First-principles data

When ZnGaGeN3 in Pna21, orthorhombic is calculated with r²SCAN, the r2SCAN-BTE phonon thermal conductivity at 300 K, maximised over all directions is 78.03 W/m·K.
When lanthanum silver oxide (LaAgO2) in R-3m, rhombohedral is calculated with r²SCAN, the a-axis lattice thermal conductivity at 300 K (r2SCAN, phonon BTE) is 7.70 W/m·K, the b-axis lattice thermal conductivity at 300 K from the Boltzmann transport equation with r2SCAN is 7.70 W/m·K, the lattice contribution to the c-axis thermal conductivity at 300 K from Boltzmann transport theory at the r2SCAN level is 9.24 W/m·K, the Λ50 at 300 K (phonon BTE, r2SCAN) is 33.2 nm, the mean κ_lat at 300 K with no phonon–isotope scattering (r2SCAN phonon BTE) is 8.25 W/m·K and the Γ_4ph/Γ_total of heat-carrying phonons at 300 K (r2SCAN, BTE) is 14.8 %.
We ran r²SCAN on a CsAl2I6F(110) slab in Pa-3, cubic (remark: perhaps lowered by a distortion) and found that its surface energy is 0.04 J m⁻².
When potassium sodium lithium phosphide (KNaLiP7) in Pbca, orthorhombic is calculated with r²SCAN, the ρ is 1.97 g/cm3, the E_hull (compound itself excluded from the hull) is 18 meV/atom and the cohesion energy is 3.16 eV per atom.
When a double perovskite Sr2AlTaO6(311) slab is calculated with r²SCAN, the surface energy is 1.47 J m⁻².
When manganese tantalum oxide (Mn3Ta2O8) in I41/a, tetragonal is calculated with r²SCAN, the volume per atom is 11.9 A^3/atom. In experiments on it, the volume is 11.81 Å³/atom (100 K, diffraction).
When manganese scandium oxide (Mn3ScO6) in P-1, triclinic is calculated with r²SCAN, the ρ is 4.68 g/cm3, the E_hull (compound itself excluded from the hull) is 20 meV/atom and the cohesion energy is 5.59 eV per atom.
When SrCuSF in P4/nmm, tetragonal is calculated with r²SCAN, the formation energy is -2.31 eV per atom.
When K2LiSi4As5Te2 in Cmc21, orthorhombic is calculated with LDA, the volume per atom is 25.6 A^3/atom.
When a BeSi2S(11-26) slab in R3m, rhombohedral is calculated with r²SCAN (remark: may be polar), the surface energy is 1.04 J m⁻².
We ran HSE06 on BaSnGeSbAs in Pm, monoclinic and found that its formation energy is -0.52 eV per atom.
We ran HSE06 on lead aluminum sulfide (PbAl2S4) in Cccm, orthorhombic and found that its computed direct band gap is 3.48 eV, its computed band-gap energy (incl. SOC) is 2.88 eV, its ρ is 3.96 g/cm3 and its E_hull (compound itself excluded from the hull) is 10 meV/atom. In experiments on PbAl2S4 (tetragonal), the density is 4.08 g/cm³ (X-ray density).
When intermetallic LuY2Au6 in I4/mmm, tetragonal is calculated with r²SCAN, the magnetic moment per atom is 0.00 Bohr magnetons per atom.
When chalcopyrite MgSiN2 in I-42d is calculated with r2SCAN+rVV10, the volume per atom is 10.5 A^3/atom.
We ran PBEsol on zincblende AlN (temperature: 300, grain: 20) and found that its lattice thermal conductivity along the most conductive direction at 300 K from the Boltzmann transport equation with PBEsol is 288.79 W/m·K, its average lattice thermal conductivity of the isotopically pure crystal at 300 K (BTE, PBEsol) is 289.10 W/m·K, its 4ph share of the total scattering rate of heat-carrying phonons in a PBEsol phonon BTE calculation at 300 K is 2.4 %, its phonon mean free path at 50% cumulative lattice thermal conductivity at 300 K (BTE, PBEsol) is 165.2 nm, its lattice thermal conductivity along the a axis at 300 K from the Boltzmann transport equation with the PBEsol functional is 288.79 W/m·K and its κph,b (300 K, PBEsol BTE) is 288.79 W/m·K. As measured, AlN (P63mc) has a thermal conductivity of 180 W/(m K) (substrate ceramic).
We ran r²SCAN on Mn5Ti3GeO18 in Cm, monoclinic and found that its site magnetic moment (max.) is 2.52 Bohr magnetons, its magnetisation μ0M is 0.00 T and its lowest energy among non-FM spin configurations, referenced to FM is -4 meV per magnetic atom.
We ran r²SCAN on full-Heusler Co2MnGa and found that its formation energy is -0.22 eV per atom. When it is measured, the formation enthalpy is -120 kJ/mol, or -0.312 eV/atom (powder, 298 K, high-temperature direct synthesis calorimetry).
When titanium iron aluminum silicide (Ti2Fe7Al2Si) in Immm, orthorhombic (double counting: fixed, bands: r2scan, kelvin: 600) is calculated with r2SCAN+DMFT at 600 K with a fixed double counting, paramagnetic, with an assumed rate for phonons (remark: with mostly assumed scattering), the ρ_DMFT(600 K) is 1311 μΩ·cm and the DMFT Seebeck coefficient at 600 K is 35 uV/K.
When tin germanide (Sn17Ge2) in P1, triclinic is calculated with r²SCAN, the ρ is 5.36 g/cm3, the E_hull (compound itself excluded from the hull) is 130 meV/atom and the cohesion energy is 3.16 eV per atom.
We ran HSE06 on Be2Si9S20 in P-42m, tetragonal and found that its computed direct band gap is 3.62 eV, its ρ is 2.07 g/cm3 and its E_hull (compound itself excluded from the hull) is 44 meV/atom.
When strontium magnesium zinc nitride (SrMgZnN2) in P-3m1, trigonal is calculated with HSE06, the computed bandgap is 2.06 eV.
We ran Boltzmann equation in r2SCAN on Tb4Ga2O9 in P21/c (temperature: 300) and found that its mean fractional phonon linewidth ⟨Γ/ω⟩ at T = 300 K from r²SCAN is 4.9 % and its off-diagonal share of κ_lat at 300 K with the r2SCAN meta-GGA is 43 %.
When cesium thallium arsenide (Cs2TlAs7) in P212121, orthorhombic is calculated with r2SCAN+rVV10, the ρ is 4.97 g/cm3, the E_hull (compound itself excluded from the hull) is 3 meV/atom and the cohesion energy is 2.87 eV per atom.
When kesterite Ag2ZnSnTe4 is calculated with r2SCAN+rVV10, the magnetic moment per atom is 0.00 Bohr magnetons per atom.
We ran HSE06 on ordered Ga1.25Al1.75O4 in R3m, rhombohedral and found that its computed bandgap is 3.54 eV.
We ran r2SCAN+rVV10 on KTl3Mn2Sn2Te8 in P222, orthorhombic and found that its volume per atom is 32.3 A^3/atom.
We ran r2SCAN+rVV10 on Ti(NO3)4 in P21/c, monoclinic and found that its magnetic moment per atom is 0.00 Bohr magnetons per atom.
When Sc2(CN2)3 in R-3c, rhombohedral is calculated with r2SCAN+rVV10, the formation energy is -0.89 eV per atom.
When orthorhombic Co2P is calculated with r²SCAN, the site magnetic moment (max.) is 1.23 Bohr magnetons, the magnetisation μ0M is 0.00 T, the unsigned degree of spin polarisation at EF is 0.00 % and the lowest energy among non-FM spin configurations, referenced to FM is -29 meV per magnetic atom.
We ran r²SCAN on Si5As2 in C2/m, monoclinic and found that its G-modulus is 41 GPa and its Young modulus is 101 GPa.
When AlSi3C3N in R3m, rhombohedral is calculated with r2SCAN+rVV10, the formation energy is -0.63 eV per atom.
When SnSe in Pbca is calculated with r²SCAN, the magnetic moment per atom is 0.00 Bohr magnetons per atom.